First-principles data

Calculations on EuRu$_2$Ge in P6$_3$/mmc, no. 194 with PBE+U yield an a-axis length of 5.595 Å and a lattice parameter c of 16.26 Å.

With r²SCAN, we obtain for niobium arsenide in I4$_1$md, no. 109 (lattice fixed to that of NbP) a bulk modulus K of 255 GPa. When NbAs (tetragonal, I41md) is measured, the bulk modulus is 180 GPa (high-pressure XRD).

Calculations on In$_2$PAs in R3m, no. 160 with SevenNet-l3i5 (machine-learned potential) (remark: without LO-TO splitting) yield a highest Γ-point phonon frequency of 314 cm-1.

Calculations on NbSSe in P6$_3$mc, no. 186 (P = 1 GPa) with r²SCAN+D3(BJ) yield an a-axis length of 3.381 Å, a lattice parameter c of 12.36 Å, a ρ of 5.533 g/cc, an average distance from each atom to its closest neighbor of 2.506 Å and an average of the 6 shortest interatomic distances from the Nb site of 2.529 Å.